La3Pt9ZnB2 (P-3m1), Cl substitutional on B (Cl_{B}), 1 in 4
functional: r2SCAN
density of states within about 0.4 eV of the Fermi level: 0.248 states/eV per atom

Y4ScSiTe5 (C2/m)
functional: BEEF-vdW
density of states within about 0.4 eV of the Fermi level: 0.274 states/eV per atom

Cu2HfAs2 (P-3m1)
functional: HSE06
density of states within about 0.4 eV of the Fermi level: 0.118 states/eV per atom

Zr$_2$TiSe$_3$Te$_3$ (No. 156)
functional: r2SCAN+D3(BJ)
remark: doubtful: the average over energy may be far from the value at the Fermi level itself, and can even change the other way
density of states within about 0.4 eV of the Fermi level: 0.264 states/eV per atom

Hf$_2$TiNi$_4$Si$_4$ (No. 71), $\mathrm{Ag_{Ni}}$ center, on 1 of 12 sublattice sites
functional: PBEsol
density of states within about 0.4 eV of the Fermi level: 0.444 states/eV per atom

TaMoN (No. 129), $\mathrm{Mg_{Mo}}$ center, on 1 of 8 sublattice sites
functional: TASK
density of states within about 0.4 eV of the Fermi level: 0.298 states/eV per atom

Ca$_2$Pt$_4$SnSi$_3$ (No. 115), neutral $\mathrm{v_{Si}}$ center (4-fold site), 30-atom supercell
functional: r2SCAN
density of states within about 0.4 eV of the Fermi level: 0.426 states/eV per atom

Zr$_3$CuAl$_3$Ge$_2$ (No. 189), $\mathrm{Ga_{Ge}}$ center, on 1 of 6 sublattice sites
functional: LDA
density of states within about 0.4 eV of the Fermi level: 0.399 states/eV per atom

La$_3$PSe$_2$ (No. 12), neutral $\mathrm{P_{i}}$ center, 36-atom supercell
functional: PBEsol
density of states within about 0.4 eV of the Fermi level: 0.441 states/eV per atom

Ti$_2$NbZn (No. 123), vanadium incorporated on the niobium sublattice, on 1 of 8 sublattice sites
functional: HSE06
density of states within about 0.4 eV of the Fermi level: 0.712 states/eV per atom

Sc6As2Te3Se (P-1), Cl substituting for Te (site 1 of 2), 1 in 9
functional: LDA
density of states within about 0.4 eV of the Fermi level: 0.543 states/eV per atom

Au$_3$SnSb$_2$ (No. 69)
functional: HSE06
density of states within about 0.4 eV of the Fermi level: 0.340 states/eV per atom

Ag$_7$Al$_3$ (No. 2)
functional: r2SCAN+SOC
density of states within about 0.4 eV of the Fermi level: 0.252 states/eV per atom

Nb2RuPd5 (Pbam), neutral Ru vacancy, 32-atom cell
functional: HSE06
density of states within about 0.4 eV of the Fermi level: 0.531 states/eV per atom

CaRu4Sn6 (I-42m)
functional: r2SCAN+SOC
density of states within about 0.4 eV of the Fermi level: 0.635 states/eV per atom

phi-AgIn$_2$ (No. 140)
functional: PBEsol
density of states within about 0.4 eV of the Fermi level: 0.386 states/eV per atom

Sr$_2$AgGeSi$_2$ (No. 69), $\mathrm{Ga_{Si}}$ center, on 1 of 8 sublattice sites
functional: rSCAN
density of states within about 0.4 eV of the Fermi level: 0.247 states/eV per atom

Ti5NbAl2C4 (P3m1), neutral Nb vacancy, 48-atom cell
functional: r2SCAN
density of states within about 0.4 eV of the Fermi level: 0.335 states/eV per atom

Ca$_2$Cu$_4$Zn$_3$Al (No. 115), $\mathrm{Ga_{Al}}$ center, on 1 of 4 sublattice sites
functional: r2SCAN
density of states within about 0.4 eV of the Fermi level: 0.430 states/eV per atom

ScFe$_4$Al$_8$ (No. 139)
functional: PBEsol
density of states within about 0.4 eV of the Fermi level: 0.575 states/eV per atom
spin polarisation near the Fermi level: -20.92 %
largest spin moment on one atom: 1.340 μB
observed: ordered moment = 1.19 μB (single crystal, for Fe, 8 K, single-crystal neutron diffraction)

ordered Si$_{3.5}$Ge$_{1.5}$C$_2$ (No. 1), neutral $\mathrm{Li_{i}}$ center, 28-atom supercell
functional: MS1
density of states within about 0.4 eV of the Fermi level: 0.112 states/eV per atom

Nb$_5$GaSb$_2$ (No. 15), $\mathrm{Cd_{Ga}}$ center, on 1 of 4 sublattice sites
functional: SG4
density of states within about 0.4 eV of the Fermi level: 0.581 states/eV per atom

NiAu2In (P4/mmm), neutral Ni-on-In antisite, 32-atom cell
functional: PBEsol
density of states within about 0.4 eV of the Fermi level: 0.522 states/eV per atom

NiAs-type PtSn, $\mathrm{Hf_{Sn}}$ center, on 1 of 16 sublattice sites
functional: r2SCAN+D3(BJ)-ATM
density of states within about 0.4 eV of the Fermi level: 0.329 states/eV per atom